r²SCAN+rVV10 gives LaAlN2 (I-42d) a magnetic moment of 0.00 μB per atom.
r²SCAN+rVV10 gives rhombohedral Ca2NNa5 (R-3m, no. 166) a magnetic moment of 0.00 μB per atom.
r²SCAN+D4 gives 1T-Te2Ti a bulk modulus B0 of 28 GPa. Experiment gives Te2Ti (P-3m1) a bulk modulus of 28.6 GPa (1T, CdI2-type trigonal, powder, high-pressure synchrotron XRD).
DFT-r2SCAN gives tetragonal AsCu4Se4Si (I-4, no. 82) a heat of formation of -0.20 eV/atom.
DFT-r2SCAN predicts that hexagonal C4MgSi4 (P-6m2, no. 187) has a magnetic moment of 0.00 μB per atom.
DFT-r2SCAN predicts that the (331) surface of LiZn2Ge (Fm-3m) (remark: perhaps lowered by a distortion) has a surface energy γ of 0.07 J m⁻².
DFT-r2SCAN gives tetragonal BaCa2IrLa (P4/mmm, no. 123) a ρ_calc of 4.50 g/cm^3, an E_compound − E_competing phases of 25 meV/atom, a cohesive energy Ec of 3.78 eV/atom and a density of states at the Fermi level of 0.70 per eV per atom.
HSEsol predicts that MgCdSi2P4 (Pc) has a static k value of 10.5.
DD-r²SCANH with spin-orbit coupling predicts that Hf(CN2)2 (Pbcn) has a calculated band gap Eg of 4.82 eV.
DFT-r2SCAN gives tetragonal Ga2N4SnZn (P-42m, no. 111) a ρ_calc of 6.37 g/cm^3, an E_compound − E_competing phases of 24 meV/atom and a cohesive energy Ec of 4.04 eV/atom.
DFT-r2SCAN gives monoclinic BaLi2Mo2O8(1 0 0) surface (C2/c, no. 15) a surface energy γ of 0.26 J m⁻².
DFT-HSE06 gives rhombohedral BLiO2 (R-3m, no. 166) a calculated direct band gap of 6.30 eV. Experimentally, BLiO2 (P21/c) has an optical gap of 7.56 eV (vacuum-UV transmission cutoff).
r²SCAN+rVV10 predicts that monoclinic BiO4Ta (C2/c, no. 15) has a bulk modulus B0 of 100 GPa.
r²SCAN+rVV10 predicts that cubic HgIn3Pt2 (Pn-3m, no. 224) has a heat of formation of -0.43 eV/atom.
r²SCAN+rVV10 predicts that Hf3TeS5 (P31m) (remark: without LO-TO splitting) has a highest optical phonon frequency at Γ of 318 cm-1.
DFT-HSE06 predicts that orthorhombic HgLi2Te2 (Fdd2, no. 43) (carriers: both) has a HSE06 minimum same-k energy spacing from the lowest conduction band to the next near the conduction band minimum (up to 5 eV) of 0.09 eV, a HSE06 hole effective mass along the lightest direction of 0.55 m_0, a largest eigenvalue of the HSE06 hole effective mass tensor of 1.13 m_0, an assured DOS mass md* for holes from HSE06 of 1.27 m_0, a p-type Fermi surface complexity factor calculated with the HSE06 hybrid functional of 2.6 and an assured valence-band Fermi surface complexity factor Nv*K* from HSE06 of 2.6.